First-principles data

Calculations on hexagonal GdH3O3 ((0001) biaxial strain, ε = +1%) with DFT-PBE yield a largest spin moment on one atom of 6.793 μB, an energy relative to the unstrained cell of 0.282 meV/atom and a mean in-plane stress, positive in tension of 0.931 GPa.

With DFT-PBE, we obtain for La2MnCoGa2 (P4/nmm) a largest spin moment on one atom of 3.310 μB.

Calculations on Nb2FeC2 (P4/mbm, no. 127) with DFT-PBE yield a largest spin moment on one atom of 1.930 μB.

Calculations on Ce2YScO6 (P3m1, no. 156) (shear strain of +3% between the [0001] and [1-100] directions) with DFT-PBEsol yield a largest spin moment on one atom of 0.887 μB, an energy relative to the unstrained cell of 2.720 meV/atom and a shear stress of 2.196 GPa.

Calculations on Ca3Mn4BiO12 (Pm, no. 6) with DFT-r2SCAN yield a largest spin moment on one atom of 3.190 μB.

With PBE+U, we obtain for CuCrSO5 (C2/m, no. 12) a largest spin moment on one atom of 3.020 μB.

Calculations on CrPS4 (C2/m) (-0.75% biaxial strain in the (001) plane) with rev-vdW-DF2 yield a largest spin moment on one atom of 2.763 μB, an energy relative to the unstrained cell of 0.956 meV/atom and a mean in-plane stress, positive in tension of -0.938 GPa. Measurements on unstrained CrPS4 (C2/m) find an ordered moment of 2.8 μB (for Cr, 3 K, neutron powder diffraction).

With DFT-PBE, we obtain for V2IrB2 (Pnnm, no. 58) a largest spin moment on one atom of 0.000 μB.

With DFT-PBEsol, we obtain for VO2 (Pnma) a largest spin moment on one atom of 1.023 μB.

With DFT-PBE, we obtain for Fe2GaO4 (Imma, no. 74) ((001) biaxial strain, ε = -2.4%) a largest spin moment on one atom of 3.281 μB, an energy relative to the unstrained cell of 7.237 meV/atom and a mean in-plane stress, positive in tension of -4.696 GPa.

Calculations on Cu2NiSe3 (P-6m2, no. 187) (4.5 GPa) with DFT-PBEsol (remark: doubtful: the smearing may have much effect on the result) yield a largest spin moment on one atom of 0.001 μB.

With DFT-HSE06, we obtain for CdMnTe2 (I-42d) (remark: not the ground state) a largest spin moment on one atom of 4.510 μB.